Calculated properties

crystal & space group & case & theory & remark & result & experimental value \\
\hline
ordered Cd$_{0.5}$Zn$_{0.5}$Se & C2, No. 5 & point defect Bi$_{Se}$ (next to 1 Cd and 3 Zn), 1 in every 18 substituted & HSE06 & doubtful: a hybrid seldom loses a moment, so this one has probably kept a false state from its start & calculated maximum bandgap in the neighbourhood of the Fermi energy 0.723 eV; calculated gap between the highest occupied and lowest unoccupied levels 0.000 eV; total magnetic moment per cell 0.000 μ_B; maximum spin magnetic moment on a single atom 0.001 μ_B & undoped Cd0.5Zn0.5Se (alloy, F-43m): band gap 2.1 eV (experimental value quoted from Adachi's 2009 compilation) \\
SrPbSe$_2$(1 1 0) surface & P4/mmm, No. 123 & 15.4-Å-thick slab & GGA-PBEsol & doubtful & surface formation energy 0.22 J/m^2 & - \\
Ti$_2$TaAl$_9$(1 0 0) surface & C2/m, No. 12 & 13.7-Å-thick slab & r²SCAN & - & surface formation energy 1.68 J/m^2 & - \\
InGa$_2$As$_3$ & P1, No. 1 & point defect Sn$_{In}$, 1 in every 6 substituted & MS-B86bl & doubtful: it includes the strain energy of another functional's geometry & substitution energy E$_{sub}$ 0.60 eV & - \\
Pd$_5$Ag$_7$(1 0 0) surface & C2/m, No. 12 & 6.4-Å-thick slab & r²SCAN & - & average nearest-neighbor distance ⟨d$_{NN}$⟩ 2.794 Å; film thickness t from the outermost nuclear positions 4.892 Å; minimum nearest-neighbour distance 2.738 Å & - \\
cubic perovskite LaAlO$_3$ & - & - & r²SCAN & doubtful & m$_h$* (harmonic average over directions) 0.913 m_e & - \\
YHfP2 & R-3m & (11-20) surface, 3.8 Å film & HISS+SOC & doubtful: it includes the strain energy of another functional's geometry & surface formation energy 1.46 J/m^2 & - \\
Sr3Ag11 & C2/m & Y substituting for Sr (16-fold site), 1 in 6 & HSE12s & - & near-Fermi-level density of states (DOS, window half-width ≈ 0.4 eV) 0.334 states/eV per atom & - \\
Fe2ZrO5 & Cmcm & neutral O vacancy (next to 2 Fe and 2 Zr), 48-atom cell & r²SCAN & doubtful & maximum spin magnetic moment on a single atom 3.974 μ_B & - \\
NaInP & C2/m, No. 12 & point defect P$_{i}^{×}$, relative to the pure elements, supercell of 36 atoms & r²SCAN & doubtful & E$_{form}$ 0.99 eV & - \\
ordered Hf$_{1.5}$Zr$_{1.5}$NbN$_4$ & C2/m, No. 12 & point defect C$_{i}^{×}$, 48 atoms per supercell & r2SCAN+SOC & - & near-Fermi-level density of states (DOS, window half-width ≈ 0.4 eV) 0.296 states/eV per atom & - \\
CaCoNiGe$_2$ & I$\bar{4}$m2, No. 119 & point defect Ge$_{i}^{×}$, relative to the pure elements, supercell of 25 atoms & GGA-PBEsol & - & E$_{form}$ 2.86 eV & - \\
Cs$_3$Cl$_2$Br(11$\bar{2}$0) surface & P$\bar{3}$m1, No. 164 & 12.4-Å-thick slab & HSE06 & - & ionization energy 6.03 eV & - \\
Ca$_3$Pt$_4$Si$_2$ & C2/m, No. 12 & point defect Vac$_{Pt}^{×}$ (9-fold site), 27 atoms per supercell & r2SCAN+SOC & - & near-Fermi-level density of states (DOS, window half-width ≈ 0.4 eV) 0.449 states/eV per atom & - \\
Sr$_2$Zn$_3$SnGe$_4$ & P$\bar{4}$m2, No. 115 & point defect Sr$_{Zn}^{×}$ (4-fold site), 30 atoms per supercell & r²SCAN & - & near-Fermi-level density of states (DOS, window half-width ≈ 0.4 eV) 0.250 states/eV per atom & - \\
InGa$_3$Al$_2$P$_6$ & C2, No. 5 & - & HSE06 & - & minimum nearest-neighbour distance 2.364 Å & - \\